With PET-OMat-S (machine-learned potential), we obtain for Pt7 V5 (space group C2/m, No. 12) a bulk modulus K of 225 GPa.
Calculations on N1 Ni1 O1 Sc1 (space group Pmmm, No. 47) with DFT (PBEsol) yield a cell volume per atom of 10.0 Å³/atom.
Calculations on Mg3La4Ge (space group P4/mmm) (+1.5% biaxial strain in the (110) plane) with r2SCAN meta-GGA yield a lattice parameter a of 4.006 Å, a cell length c of 15.35 Å, a calculated density of 4.729 g/cm3, a ⟨dNN⟩ of 3.308 Å, a shortest Mg nearest-neighbour distance of 3.416 Å and a d_max from Mg to its first coordination shell of 4.006 Å.
With HSE06+D3, we obtain for beta-InSe (space group P63/mmc) (at 0.5 GPa) a theoretical smallest direct gap of 1.249 eV. Measurements on InSe (P63/mmc) at ambient pressure find a band gap of 1.28 eV.
With r2SCAN meta-GGA, we obtain for Fe1 Pt5 (space group P4/mmm, No. 123) (remark: doubtful) a formation energy of -0.15 eV per atom.
Calculations on Nb2 Ta1 (space group Fd-3m, No. 227) with DFT (PBEsol) yield a density of states within about 0.2 eV of the Fermi energy of 0.780 states/eV per atom.
Calculations on Ge1 Se1 Zn1 (space group P3m1, No. 156) with rev-vdW-DF2 yield a reflectance R at λ = 589 nm of 71.73 %, a refractive index at 589 nm of 2.913, a 589 nm extinction coefficient of 5.090, a refractive index at 193 nm of 1.144 and a 193 nm extinction coefficient of 1.665.
Calculations on Au3Ag2Zn (space group Cmmm) (-1.5% uniaxial strain along [100], other dimensions held) with DFT (PBEsol) yield a theoretical band gap of 0.00 eV.
With r²SCAN-L, we obtain for Co1 Ge2 Ir1 Ta2 (space group Pmc2_1, No. 26) (+2.4% biaxial (100) strain at constant perpendicular cell length) (remark: doubtful: the average over energy may be far from the value at the Fermi level itself, and can even change the other way) a density of states within about 0.4 eV of the Fermi energy of 0.459 states/eV per atom.
Calculations on C1 Li1 N1 O1 (space group R3m, No. 160) with vdW-DF2 yield a theoretical smallest direct gap of 4.805 eV.
With PBEsol+D3, we obtain for In1 La1 Sr2 Te4 (space group P2/m, No. 10) a bulk modulus K of 39 GPa.
Calculations on Lu2C (space group R-3m) (on the lattice of Y2C) with r2SCAN meta-GGA yield a bulk modulus K of 46 GPa.